DFT results

CaScLi2Ga2 (space group P-3m1), on the lattice of CaScCu2Ga2 | HISS | calculated electronic band gap: 0.0 eV
MnAl2 (space group P4/mmm) | HSE06 | calculated electronic band gap: 0.0 eV
SrSi (space group Pnma) | HSEsol | calculated electronic band gap: 0.0 eV
B2 MgTl (space group Pm-3m) | LDA | calculated electronic band gap: 0.0 eV; vs measured: band gap = 0 eV (a metal, no gap)
HfTaInAl (space group P4mm) | HSEsol | calculated electronic band gap: 0.0 eV
WRuRhPt (space group Pmmm), on the lattice of NbRuRhPt | LDA | calculated electronic band gap: 0.0 eV
Y5GaN6 (space group P2/m) | TASK | calculated electronic band gap: 1.4 eV
L10-ordered IrMn, +3.6% shear strain between [110] and [001] | mBEEF | calculated electronic band gap: 0.0 eV
SrZn2As2 (space group P-3m1) | HSE06@PBE | calculated electronic band gap: 1.1 eV
HfPdGe (space group P-6m2) | HSE06 | calculated electronic band gap: 0.0 eV
Sc2GaN3 (space group P3m1) | HISS | calculated electronic band gap: 4.2 eV
In4Co (space group I4/mmm) | AM05 | calculated electronic band gap: 0.0 eV
AgAuGe2Se2S4 (space group Cm) | BEEF-vdW | calculated electronic band gap: 0.0 eV
C15 TaV2, +1.6% biaxial strain in the (111) plane, other dimensions held | SCAN+rVV10 | calculated electronic band gap: 0.0 eV; vs measured: unstrained TaV2 (C-15, Fd-3m): band gap = 0 eV (a metal, no gap)
CaLuSeS (space group R3m) | optB88-vdW | calculated electronic band gap: 0.0 eV
K2AuBr3Cl (space group Amm2) | HSE06 | calculated electronic band gap: 0.0 eV
reidite (ZrSiO4) (space group I41/a), +1.6% biaxial strain in the (001) plane | r2SCAN | calculated electronic band gap: 4.6 eV; vs measured: unstrained ZrSiO4 (I41/amd): band gap = 7.1 eV (estimate from synchrotron-excited luminescence spectra)
Ge2BiSbSe5 (space group Cm) | r2SCAN | calculated electronic band gap: 0.2 eV
HfTi2V6Mn3 (space group Immm), -3.6% biaxial strain in the (001) plane, other dimensions held | HSE06 | calculated electronic band gap: 0.0 eV
Sc3ZnIn3Si2 (space group P-62m) | LDA | calculated electronic band gap: 0.0 eV
4H hexagonal Ag | HISS | calculated electronic band gap: 0.0 eV; vs measured: Ag (Fm-3m): band gap = 0 eV (a metal, no gap)
hexagonal CdTe, +3% biaxial strain in the (11-20) plane | PBEsol+D3(BJ) | calculated electronic band gap: 0.5 eV; vs measured: CdTe (P63mc): band gap = 1.47 eV (film, UV-Vis absorption)
In2AlAsSb2 (space group I-4m2), +4.5% biaxial strain in the (001) plane, other dimensions held | PBEsol | calculated electronic band gap: 0.0 eV
Cd2Si2P3Bi (space group C2) | HSE06 | calculated electronic band gap: 1.2 eV
ordered In0.5Ga0.5N (space group R-3m), +1.6% biaxial strain in the (10-10) plane | LDA | calculated electronic band gap: 0.3 eV; vs measured: In0.5Ga0.5N (alloy, wurtzite, P63mc): band gap = 1.75 eV (film, 295 K, optical absorption)
Pd2CuAl (space group I4/mmm) | r2SCAN | calculated electronic band gap: 0.0 eV
HfSnS2Se2 (space group Cm) | HSE06+D3(BJ) (remark: doubtful) | calculated electronic band gap: 0.6 eV
Cs2TeO4 (space group I-42m) | HSE06 | calculated electronic band gap: 4.9 eV
IrN2 (space group P21/c), +1.5% uniaxial strain along [100], other dimensions held | HSE06 | calculated electronic band gap: 1.2 eV
PtPdSi (space group F-43m) | HSE06 | calculated electronic band gap: 0.0 eV
ordered Sn0.375Si0.125Ge0.5 (space group Cm), +3% uniaxial strain along [001] | HSE06 | calculated electronic band gap: 0.0 eV
CdCN2 (space group R-3m), +1.6% biaxial strain in the (11-20) plane | DD-RSH-CAM | calculated electronic band gap: 4.3 eV